Computed values

When PbSTeZn (I-4m2) is calculated with SevenNet-l3i5 (machine-learned potential), the volume is 26.4 Å³ per atom.
We ran optB88-vdW on Ti2WMoC4 (C2/m) (remark: doubtful: it includes the strain energy of another functional's geometry) and found that its energy of formation is -0.55 eV per atom.
When GeNi2SiSr (I4mm) is calculated with MACE-MPA-0 (machine-learned potential), the shear modulus (Hill average) is 40.47 GPa, the Young's modulus (Hill average) is 99.73 GPa, the elastic constant C11 is 143.9 GPa, the elastic constant C12 is 15.13 GPa, the elastic constant C13 is 41.61 GPa and the elastic constant C33 is 81.99 GPa.
We ran PET-OMat-S (machine-learned potential) on KOTl (C2/m) and found that its volume is 24.9 Å³ per atom. In experiments on it, the volume is 23.41 Å³/atom (diffraction).
We ran hybrid DFT (HSE06) on La4Ge2SSe (P2/m) and found that its calculated band gap is 0.00 eV.
We ran LAK on IrMoNb2O8 (Imm2) (remark: doubtful: it includes the strain energy of another functional's geometry) and found that its energy of formation is -2.21 eV per atom.
We ran r²SCAN+D3(BJ) on Mo2Se5Te3VW (Pm) (remark: doubtful: the average over energy may be far from the value at the Fermi level itself, and can even change the other way) and found that its density of states within about 0.4 eV of the Fermi level is 0.390 states/eV per atom.
We ran hybrid DFT (HSE06) on ZrSi2 (P6422) (on the lattice of TaSi2) and found that its density of states within about 0.2 eV of the Fermi level is 0.305 states/eV per atom.
We ran DFT (r2SCAN) on O2W (Fm-3m) and found that its bulk modulus is 326 GPa.
When CoNi2RuSi8 (R-3m) (-3% strain applied along the [1-100] axis) is calculated with hybrid DFT (HSE06), the density of states within about 0.4 eV of the Fermi level is 0.208 states/eV per atom.
We ran r²SCAN+D3(BJ) on HfS2SnTe2 (P-3m1) (biaxially strained by +2% in the (0001) plane, cell otherwise fixed) (remark: doubtful) and found that its energy relative to the unstrained cell is 7.961 meV/atom.
When LiNaSSe3V2 (C2/m) (-1.5% biaxial strain parallel to (001)) is calculated with evGW0@r²SCAN, the calculated smallest direct gap is 1.073 eV.
We ran DFT (PBEsol) on Au7Pb (Fm-3m) and found that its elastic constant C11 is 151.5 GPa, its elastic constant C12 is 136.9 GPa and its elastic constant C44 is 20.19 GPa.
When BaHMgP (P4/nmm) is calculated with SevenNet-0 (machine-learned potential), the energy of formation is -0.82 eV per atom.
When GaIn4Sb5 (R-3m) (external pressure of 1 GPa) is calculated with PET-OMat-S (machine-learned potential), the volume is 27.4 Å³ per atom.
We ran DFT-LDA on gamma-Ni (ε = +1.5% along [111], all other strain components zero) and found that its calculated band gap is 0.00 eV. In experiments on unstrained Ni (Fm-3m), the band gap is 0 eV (a metal, no gap).